First-principles data

| Formula | Symmetry | Method | Calculated bandgap [eV] | observed |
|---|---|---|---|---|
| OsTc2O8 | P-3m1 | HSE06 | 0.57 | - |
| Mn2OF3 | Imma | r2SCAN+U | 0.34 | - |
| vacancy-ordered double perovskite Cs2TeCl6 | Fm-3m | HSE06 | 3.29 | optical gap 3.15 eV (powder, 300 K, UV-vis absorption) |
| Li3Ce3TiS8 | R-3m | HSE06 | 2.05 | - |
| LiTl2AsF6 | Fm-3m | HSE06 | 5.29 | - |
| InSn2Sb3 | I4/mmm | r2SCAN+rVV10 | 0.00 | - |
| TlSc(SO4)2 | C2/m | HSE06 | 6.35 | - |
| RbPbClF2 | Cmcm | HSE06 | 5.48 | - |